Calculated properties

alpha-Ga4GeO8, (010) biaxial strain, ε = -1% | DFT-PBEsol | volume per atom 10.8 Å^3/atom; vs expt.: unstrained Ga4GeO8 (C2/m): volume = 10.84 Å³/atom (diffraction)